compound  symmetry  case  measured  theory  result
WAlCO  P3m1  -  -  DFT-r2SCAN  heat of formation -0.8 eV/atom
NbTiN  P3m1  -  -  DFT (LDA)  DOS within ~0.2 eV of EF 0.339 states/eV per atom; average vF 2.808 10⁵ m/s
alpha-GeTe  R3m  +1% biaxial strain in the (0001) plane  unstrained GeTe (R3m): a = 4.16, c = 10.677 Å (powder XRD), density 6.14 g/cm³  DFT-r2SCAN  unit cell dimension a 4.229 Å; unit-cell parameter c 10.91 Å; density 5.900 g/cm^3; average nearest-neighbor distance 2.829 Å; shortest Te–neighbor distance in the first coordination shell 2.829 Å; distance from tellurium to the furthest atom in its first coordination sphere 3.293 Å
cadmium(II) telluride  -  [111] axis strained uniaxially by -2%  unstrained CdTe (zinc blende, F-43m): band gap 1.5 eV  PBE0  calculated E_gap 2.1 eV
O3-NaRhO2  R-3m  -  volume 10.75 Å³/atom (diffraction)  DFT-r2SCAN  mean atomic volume 11 Å^3/atom
OsS2  P42/mnm  -  -  DFT-PBEsol  DOS within ~0.2 eV of EF 0.273 states/eV per atom
Co2AgTa  P4/mmm  fixed TaRuCo2 cell  -  DFT (LDA)  net spin moment 0.0 Bohr magnetons per atom
copper  -  -  plasma energy 9.3 eV (optical constants)  DFT-PBEsol  DOS within ~0.2 eV of EF 0.299 states/eV per atom; average vF 10.85 10⁵ m/s; direction-averaged Drude plasma frequency 9.067 eV; direction-averaged resistivity scaling figure of merit (ρ0λ) 6.526 10⁻¹⁶ Ω m²